Simulation summary

With r2SCAN+D3(BJ)-ATM, we obtain for rhombohedral Hf2 O8 Sn1 Zr1 (#160) a calculated E$_g$^dir of 3.609 eV.
Calculations on low cristobalite (silicon dioxide) with PBE0 yield a calculated E$_g$^dir of 8.063 eV. In experiments on SiO2 (P42/mnm), the optical gap is 8.75 eV (single crystal, 290 K, optical absorption threshold).
Calculations on tetragonal Hf2 N5 Ti2 V1 (#139) (under biaxial strain of +1% in the (001) plane) with PBEsol yield a lattice parameter a of 3.095 angstrom, a unit-cell edge length c of 21.46 angstrom, a ρ of 9.271 g/cm3, a ⟨d$_{NN}$⟩ of 2.072 angstrom, a minimum first-shell distance around Ti of 1.981 angstrom and a maximum first-shell Ti–neighbour separation r$_{max}$ of 2.253 angstrom.
Calculations on cubic Ba4 Bi3 (#220) with CHGNet 0.3.0 (machine-learned potential) yield an average volume per atom of 45.1 Å^3/atom. As measured, it has a volume of 41.94 Å³/atom (diffraction).
Calculations on rhombohedral Hf1 Nb1 (#166) with PBE yield a mean density of states in a window of roughly ±0.2 eV centred on E$_F$ of 1.476 states/eV per atom and a mean Fermi velocity ⟨v$_F$⟩ of 4.741 10⁵ m/s.
With PBEsol, we obtain for Nb3VSe6 (P6322) an average volume per atom of 19.3 Å^3/atom.
Calculations on trigonal Mo1 Nb1 S4 (#164) with PBE+D3(BJ) (remark: doubtful) yield a mean density of states in a window of roughly ±0.4 eV centred on E$_F$ of 0.349 states/eV per atom.
With PET-OMat-S (machine-learned potential), we obtain for tetragonal Al1 N4 Sc2 Y1 (#119) an average volume per atom of 11.8 Å^3/atom.
Calculations on trigonal Mg1 S1 Se1 Zn1 (#156) with GW (G₀W₀@PBE) yield a calculated E$_g$^dir of 3.138 eV.
Calculations on monoclinic Ga3 In1 O6 (#8) (under biaxial strain of +3% in the (001) plane) with GFN1-xTB (tight binding) yield an average volume per atom of 12.4 Å^3/atom.
With WC, we obtain for an isolated sheet of Pt2 S1 Te1 (uniaxial Δa/a$_0$ = -1%, with a the shortest lattice vector) a calculated bandgap of 0.00 eV.
With PBEsol, we obtain for NiAs-type MoN (P63/mmc) a ρ of 9.245 g/cm3, a ⟨d$_{NN}$⟩ of 2.155 angstrom, a lattice parameter a of 2.897 angstrom, a unit-cell edge length c of 5.432 angstrom and an average nearest-neighbor distance at the 6-coordinate Mo site of 2.155 angstrom. Experimentally, MoN (hexagonal) has a density of 9.2 g/cm³ (298 K).